NbScC₂ (R-3m), neutral Oᵢ, pure-element reservoirs, 28-atom supercell / MACE-MPA-0 (machine-learned potential) / formation energy -0.57 eV
Cu₂Th, (10-11) thin film, ca. 10 Å thick / PBEsol / lattice constant a 4.339 Å / lattice constant b 10.15 Å / mean distance to the nearest neighbour 2.614 Å / height between the outermost atoms 7.670 Å
Ga₂AsSb(11-20) surface (P3m1), 4.2 Å thick / HSE06 / computed smallest direct gap 2.188 eV [experiment: bulk GaAs0.5Sb0.5 (alloy, F-43m): band gap 0.81 eV]
MnTe(11-20) surface (P6₃/mmc), 6.2 Å thick / PBEsol (remark: not the ground state) / density of states within about 0.4 eV of the Fermi level 0.808 states/eV per atom / spin polarisation near the Fermi level -25.47 % / largest spin moment on one atom 3.758 μB
AlGaNAs(11-20) surface (P3m1), 5.3 Å thick / PBEsol / electron affinity 4.62 eV
WTa₃N₄ (P-6m2), O(N) (next to 3 Ta and 3 W), 25% O-doped / PBE / density of states within about 0.4 eV of the Fermi level 0.292 states/eV per atom
matlockite-type BaFI (P4/nmm), (100) surface, 13.8 Å film / HSE06@PBE / computed smallest direct gap 4.583 eV
15R-ZnS / LDA (remark: doubtful: it includes the strain energy of another functional's geometry) / formation energy -0.94 eV per atom [experiment: ZnS (sphalerite, F-43m): formation enthalpy -1.068 eV/atom (298 K)]
GeSi₇ (R3), In(Ge), 1 of 4 replaced / GFN1-xTB (tight binding) / density of states within about 0.4 eV of the Fermi level 0.263 states/eV per atom
GdN (Fm-3m), (001) surface, 10.0 Å film / PBE / net magnetic moment 3.50 μB per atom
W₂S₃Se (Pmn2₁), 2D slab, layer count 2 / PBE+D3(BJ) / cleavage energy 0.59 J/m²
fcc Sc / PET-OMat-S (machine-learned potential) / volume 24.7 Å³ per atom [experiment: volume 23.41 Å³/atom (diffraction)]
Al₃AgLa(1 0 0) surface (I4mm), 10.9 Å thick / r²SCAN+SOC (remark: doubtful: it includes the strain energy of another functional's geometry) / surface energy 1.22 J/m²
lonsdaleite-type Sn(10-10) surface, H-passivated thin film, t = 8.0 Å / PET-OMat-S (machine-learned potential) / surface energy relative to the bulk and H2 molecules 0.362 J/m²
Bi₂TeSe (P3m1), S(Se) (site 1 of 3), 1 of 9 replaced / PBE+D3(BJ) / lattice constant a 4.314 Å / lattice constant c 23.07 Å / mean distance from the doped site to its 3 nearest neighbours 2.811 Å / change in volume per atom -0.497 %
InCdNb₆ (Pm-3) / LDA / density of states within about 0.4 eV of the Fermi level 1.306 states/eV per atom
TaW2 (P-3m1), (10-10) surface, 15.8 Å film / revPBE / density of states within about 0.2 eV of the Fermi level 0.693 states/eV per atom
HfTiS4 (Pc) / PW91 (remark: doubtful: it includes the strain energy of another functional's geometry) / formation energy -1.30 eV per atom
defect chalcopyrite Ga₂HgSe₄ (I-4), neutral Se(Ga) (site 2 of 2), calculated in a cell of 35 atoms / LDA / computed gap between filled and empty levels 0.274 eV
WMo2Ni2 (C2/m), (100) surface, 15.9 Å film / PBE / surface energy 2.75 J/m²
GaBP₂(11-20) surface (R3m), 7.1 Å thick / PET-OMat-S (machine-learned potential) / surface energy 0.61 J/m²
Sc₂Ge₂Te₅ (P-3m1), neutral Te(Sc), calculated in a cell of 36 atoms / rev-vdW-DF2 / mean outward shift of the defect site's first shell of neighbours 0.189 Å / largest shift of a host atom 0.387 Å
zincblende AlN(1 1 0) surface, 9.3 Å thick / HSE06 / electron affinity 2.59 eV [experiment: AlN (P63mc): electron affinity 1.9 eV]
PdK₂Br₃Cl (Amm2) / r2SCAN / computed band gap 1.44 eV